Simulation summary

| crystal | space group | case | theory | remark | result | observed |
|---|---|---|---|---|---|---|
| Sr8V6O19 | C2/m | - | DFT (r2SCAN) | - | theoretical density 5.25 g/cm³; energy relative to competing phases 12 meV/atom; cohesive energy (E_coh) 5.91 eV atom⁻¹; DOS at the Fermi level 0.24 per eV per atom | - |
| ZrTiMn4 | #12 | - | DFT (r2SCAN) | - | ΔEf -0.14 eV atom⁻¹ | - |
| CsZnScSe3 | Cmcm | (010) surface, atoms: as cut | r2SCAN+rVV10 | - | ionization potential (semilocal DFT) 1.83 eV; E_vac − E_CBM (semilocal DFT) -0.15 eV | - |
| Hg8Zn7CrO16 | #166 | - | r2SCANh | - | theoretical VBM–CBM gap 0.00 eV | - |
| (010) Ti2SnO6 surface | #58 | - | DFT (r2SCAN) | - | surface energy per unit area 1.14 J/m^2 | - |
| Ta24W7Pt | Fm-3m | - | DFT (r2SCAN) | - | theoretical density 17.46 g/cm³; energy relative to competing phases 29 meV/atom; cohesive energy (E_coh) 7.98 eV atom⁻¹; DOS at the Fermi level 0.96 per eV per atom | - |
| Y3Ni2Al9 | Immm | - | DFT (r2SCAN) | - | bulk modulus K 92 GPa | - |
| PrRu2B | Pnma | (001) surface | RPBE | on (001), next to B, Pr and Ru | DFT-RPBE energy of side-by-side N2 dissociation products -1.65 eV | - |
| Ba2Al7Si | P-4m2 | (100) surface | DFT (r2SCAN) | - | surface energy per unit area 0.77 J/m^2 | - |
| CuZnGaSe3 | #21 | - | DFT (r2SCAN) | - | modulus of rigidity (G) 31 GPa; Young's modulus (Y) 82 GPa | - |
| (001) CaLa3O4Se3 surface | #38 | - | DFT (r2SCAN) | - | surface energy per unit area 0.65 J/m^2 | - |
| Ba2MgUO6 | #225 | element: O, face: (1 0 0) | DFT (r2SCAN) | - | formation energy of a surface O vacancy 4.21 eV | - |
| Ba3Ag2S4 | #12 | - | r2SCAN+rVV10 | - | net spin moment 0.00 μB per atom | - |
| Mg2CdO3 | #36 | - | a search for surface states (r2SCAN) | may differ on a face or cut of like energy | theoretical energy range of the band gap covered by surface states 0.29 eV; theoretical in-gap extent of occupied surface states above the bulk VBM 0.26 eV; theoretical band gap narrowing due to unoccupied surface states 0.03 eV | - |
| Al35As36P | #164 | - | DFT (r2SCAN) | - | theoretical density 4.69 g/cm³; energy relative to competing phases 328 meV/atom; cohesive energy (E_coh) 3.51 eV atom⁻¹; DOS at the Fermi level 0.12 per eV per atom | - |
| (001) Cd3UO6 surface | #14 | - | DFT (r2SCAN) | - | surface energy per unit area 0.96 J/m^2 | - |
| (100) BiIn3S6 surface | #11 | - | r2SCAN+rVV10 | - | surface energy per unit area 0.37 J/m^2 | - |
| GaAlSb2 | #122 | - | r2SCAN+rVV10 | - | theoretical density 4.90 g/cm³; energy relative to competing phases 3 meV/atom; cohesive energy (E_coh) 3.31 eV atom⁻¹ | - |
| HfSiO4 | I41/amd | - | G0W0@r2SCAN, before the exciton | - | theoretical Eg (G0W0, no excitonic correction) 8.26 eV | - |
| Cu3Se2S | #44 | - | r2SCAN+rVV10 | - | modulus of rigidity (G) 13 GPa; Young's modulus (Y) 36 GPa | - |
| LaHgGa | #186 | - | DFT (r2SCAN) | - | bulk modulus K 67 GPa | - |
| La3Ni2Sn3 | Cmcm | - | DFT (PBEsol) | - | surface energy of the most stable facet and termination 0.73 J/m^2 | - |
| CuNbO3 | C2/m | - | hybrid DFT (HSE06) | - | theoretical min. direct gap 2.25 eV; theoretical SOC-corrected band gap 2.20 eV | smallest direct gap = 2.09 eV (powder, diffuse reflectance), band gap = 2.0 eV |
| lanthanum vanadate | #14 | - | r2SCAN, with faces that a learned potential relaxed and DFT didn't | - | E_form of a 5 nm particle from MLFF-relaxed slabs not re-relaxed in DFT -3.184 eV atom⁻¹ | - |